Simulation summary

compound & symmetry & case & functional & result & experimental value \\
\hline
HfSiC2 & P3m1 & +1.6% biaxial strain in the (0001) plane & optB88-vdW & electron band mass 0.34 m_e & - \\
Zr$_2$VN$_3$ & P$\bar{3}$m1 & - & MACE-MPA-0 (machine-learned potential) & lowest zone-center optical phonon frequency (negative if imaginary) 111.5 cm^-1 & - \\
Ag$_2$ZnGe & F$\bar{4}$3m & in the unit cell of Li$_2$ZnGe & PBEsol & density of states N(E) averaged over approximately E$_F$ ± 0.2 eV 0.401 states/eV per atom; average Fermi velocity 7.211 10⁵ m/s; elastic stiffness constant C$_{11}$ 173.4 GPa; elastic stiffness constant C$_{12}$ 240.1 GPa; elastic stiffness constant C$_{44}$ 32.90 GPa & - \\
YAuO$_2$ & P6$_3$/mmc & in the unit cell of YAgO$_2$ & HSE06 & calculated band gap 3.29 eV & - \\
sphalerite zinc selenide & - & - & PBE & calculated minimum direct band gap 1.157 eV & band gap = 2.7 eV (p-type) \\
Hf2Pd & I4/mmm & +1% biaxial strain in the (001) plane & revPBE & cell volume per atom 20.1 Å^3/atom & unstrained Hf2Pd (I4/mmm): volume = 19.48 Å³/atom (diffraction) \\
α-calcium fluoride & - & biaxially strained by -1.5% in the (001) plane & PBEsol & lowest zone-center optical phonon frequency (negative if imaginary) 267.8 cm^-1; average κ$_L$ at 300 K 11.75 W m-1 K-1; lattice thermal conductivity perpendicular to the c axis at 300 K 11.81 W m-1 K-1; c-axis lattice thermal conductivity at 300 K 11.63 W m-1 K-1; directionally averaged lattice thermal conductivity at 300 K without isotope scattering 11.82 W m-1 K-1 & unstrained CaF2 (Fm-3m): thermal conductivity = 9.5 W/(m K) (298 K), thermal conductivity = 10 W/(m K) (295 K); unstrained CaF2 (cubic, Fm-3m): thermal conductivity = 9.71 W/(m K) (single crystal, 309 K) \\
ScAlP$_2$ & P3m1 & - & PET-MAD-S 1.6 (machine-learned potential) & cell volume per atom 23.4 Å^3/atom & - \\